BaPdPbSi2 [#107], with the lattice vectors of BaPdGeSi2 | PBEsol (remark: without LO-TO splitting) | top zone-centre optical mode: 352 cm^-1
V4Cr [#166] | r2SCAN+rVV10 | average volume per atom: 12.7 Å^3/atom
ZrNb2N [P4/nmm] | HSE06 | formation energy from the elements: -0.90 eV atom⁻¹
kesterite Ag2ZnSnTe4 | SOGGA | average volume per atom: 30.7 Å^3/atom
wurtzite zinc oxide, [1-100] axis strained uniaxially by -0.5% | HISS | calculated smallest direct gap: 3.468 eV | E(ε) − E(0): 0.132 meV/atom | applied uniaxial stress (σ > 0 for tension): -0.712 GPa; vs measured: unstrained ZnO (P63mc): band gap = 3.4 eV (0 K)
YTi2Co2 [Fmmm] | PBEsol+U+SOC | density of states N(E) averaged over approximately EF ± 0.4 eV: 0.851 states/eV per atom
LiBaScSb2 [#119] | r²SCAN | ρ_calc: 4.725 g cm⁻³ | mean nearest-neighbour distance: 3.026 Å | unit cell dimension a: 4.606 Å | unit cell dimension c: 14.33 Å | average nearest-neighbor distance at the 4-coordinate Sb site: 2.836 Å
CaTlSeCl [#160] | LDA | compression modulus: 29 GPa
zirconium carbosulfide MAX phase, -3% equibiaxial strain in (10-10) | HSE03 | calculated band gap: 0.00 eV; vs measured: unstrained Zr2CS (211 MAX phase, hexagonal, P63/mmc): band gap = 0 eV (metallic, no gap)
wurtzite magnesium selenide [#186], +2.25% axial strain along [1-100] at fixed cross-section | HSE06 | calculated band gap: 3.49 eV; vs measured: unstrained MgSe (zinc blende, F-43m): band gap = 4.05 eV (300 K)
beta-lead(II) oxide [#57], -1% equibiaxial strain in (100) | HSE12 | calculated band gap: 3.22 eV; vs measured: unstrained PbO (orthorhombic beta, Pbcm): band gap = 2.5 eV
Cd2SnPbPAs3 [#1] | LDA (remark: without LO-TO splitting) | top zone-centre optical mode: 313 cm^-1
FeC2N2S2 [P-1] | rVV10 | compression modulus: 24 GPa
SbNO [#81] | r²SCAN (remark: doubtful: two programs disagree under PBEsol) | unit cell dimension c: 7.046 Å
CuAl2-type AgIn2, -3% equibiaxial strain in (110) | HISS (remark: doubtful) | E(ε) − E(0): 7.194 meV/atom
CaAs2O6 [C2/m] | LDA (remark: without LO-TO splitting) | top zone-centre optical mode: 938 cm^-1